First-principles data

[PBEsol] trigonal Zn3CdS4 (P3m1, trigonal) (remark: without LO-TO splitting): top zone-centre optical mode = 342 cm⁻¹
[PBE] monoclinic TiZr2HfO8 (P2, monoclinic), under an applied pressure of 1.5 GPa: electron effective mass = 0.82 m_0
[PET-OMAD-S (machine-learned potential)] orthorhombic In3Ag12Au (Pmmm, orthorhombic), +0.8% strain applied along the [010] axis: energy difference ΔE with respect to the unstrained lattice = 0.245 meV per atom, axial stress under uniaxial loading (tensile positive) = 0.573 GPa
[r²SCAN] AuCu3Sn4 (P2/m) (remark: doubtful: it includes the strain energy of another functional's geometry): enthalpy of formation = -0.04 eV atom⁻¹
[WC] MoSSe, isolated sheet, ε_biax = +3% in plane (remark: without LO-TO splitting): top zone-centre optical mode = 426 cm⁻¹
[PBE] rhombohedral manganese orthotellurate (R-3, rhombohedral), (0001) in-plane biaxial strain of +1% (remark: not the ground state): max. atomic spin moment m_s = 4.463 μ_B, energy difference ΔE with respect to the unstrained lattice = 1.269 meV per atom, average in-plane normal stress (+ tensile, − compressive) = 1.814 GPa
[PBEsol] Sc5GaN6 (P-6m2): bulk modulus B_0 = 171 GPa
[LDA] rhombohedral AlScN2 (R-3m, rhombohedral): direction-averaged hole mass m_h (harmonic mean) = 0.447 m_0
[MACE-MPA-0 (machine-learned potential)] tetragonal ZrAl2MgO6 (P4/mmm, tetragonal) (remark: without LO-TO splitting): top zone-centre optical mode = 831 cm⁻¹
[PBEsol] hexagonal molybdenum phosphide (P6_3/mmc, hexagonal), initialized in the P63/mmc phase: V/N = 14.1 Å³ per atom [experiment: MoP (P-6m2): volume 14.35 Å³/atom (diffraction)]
[PBE] WPt (Pmma): calculated energy band gap = 0.00 eV
[PBEsol] orthorhombic zinc indium selenide (Fmm2, orthorhombic): V/N = 26.6 Å³ per atom [experiment: ZnIn2Se4 (I-4): volume 26.60 Å³/atom (diffraction)]
[PBEsol] trigonal Hg2MgS2Se (P3m1, trigonal): crystal density = 6.133 g cm⁻³, average distance from each atom to its closest neighbor = 2.532 Å, lattice parameter a = 4.177 Å, unit cell dimension c = 10.19 Å, avg. NN distance at the Hg site (4 neighbors) = 2.579 Å
[PBE] cubic carbon (Fd-3m, cubic): Poisson's ratio from the Hill-averaged bulk and shear moduli = 0.074, estimated Vickers hardness (empirical correlation) = 78.32 GPa, longitudinal sound velocity v_l (polycrystalline) = 17.95 km/s, S-wave velocity of the polycrystalline material = 12.18 km/s, θ_D from the mean sound velocity = 2213 K [experiment: Poisson's ratio 0.07 (diamond, CVD), Vickers hardness 100 GPa (diamond, microhardness), longitudinal speed of sound 18 km/s (diamond, 293 K), transverse speed of sound 12.304 km/s (cubic, 0 K), Debye temperature 1860 K (diamond, approximate)]
[r²SCAN] nichromite (nickel chromite), (001) in-plane biaxial strain of +1.5%: crystal density = 5.278 g cm⁻³, average distance from each atom to its closest neighbor = 1.965 Å, shortest bond length from Ni to its first coordination sphere = 1.958 Å, maximum first-shell bond length around nickel = 1.958 Å, strain perpendicular to the (001) plane = -2.877 % [experiment: unstrained NiCr2O4 (spinel, Fd-3m): density 5.27 g/cm³]
[r²SCAN] orthorhombic Al4GaP5 (Imm2, orthorhombic) (remark: doubtful: it includes the strain energy of another functional's geometry): enthalpy of formation = -0.70 eV atom⁻¹